## Y$_4$As$_2$S$_3$ (space group P$\bar{6}$m2, hexagonal)
r²SCAN results
volume: 25.6 Å³ per atom

## Zn$_2$Ge$_2$AsP$_3$ (space group C2, monoclinic)
PBE results
volume: 21.2 Å³ per atom

## Al2AsSb (space group R3m)
PET-OMat-S (machine-learned potential) results
volume: 26.8 Å³ per atom

## Hf$_3$CN$_2$ (space group C2/m, monoclinic)
PET-OMAD-S (machine-learned potential) results
volume: 11.7 Å³ per atom

## In$_2$Ga$_4$P$_3$As$_3$ (space group Cm, monoclinic)
SCAN results
volume: 23.1 Å³ per atom

## Si
r²SCAN results
volume: 20.2 Å³ per atom
measured: volume 20.02 Å³/atom (diffraction)

## LiGdSe$_2$ (space group R$\bar{3}$m, rhombohedral)
PBEsol results
volume: 22.7 Å³ per atom

## Sn$_3$PbSeS$_3$ (space group P4/mmm, tetragonal)
PBEsol results
volume: 24.9 Å³ per atom

## CaNi$_2$Si$_2$ (space group I4/mmm, tetragonal)
PBEsol results
volume: 14.9 Å³ per atom

## CsBaI$_3$ (space group Pnma, orthorhombic)
PBEsol results
remark: doubtful: a label or description may not fit the structure that was computed
volume: 48.2 Å³ per atom

## CaF2-type NiSi$_2$
MACE-MPA-0 (machine-learned potential) results
volume: 13.5 Å³ per atom
measured: volume 13.17 Å³/atom (diffraction)

## Nb$_2$AsP (space group Imm2, orthorhombic)
PBE results
volume: 16.8 Å³ per atom

## GaAl3SbAs3 (space group Amm2)
PBEsol results
volume: 24.4 Å³ per atom

## Rb$_3$Na (space group Fm$\bar{3}$m, cubic)
PBEsol results
volume: 70.1 Å³ per atom

## InAg$_3$ (space group I4/mmm, tetragonal)
PBE results
volume: 19.0 Å³ per atom
measured: InAg3 (Pm-3m): volume 17.79 Å³/atom (diffraction)

## GaAlP2 (space group P-4m2)
r²SCAN results
volume: 20.6 Å³ per atom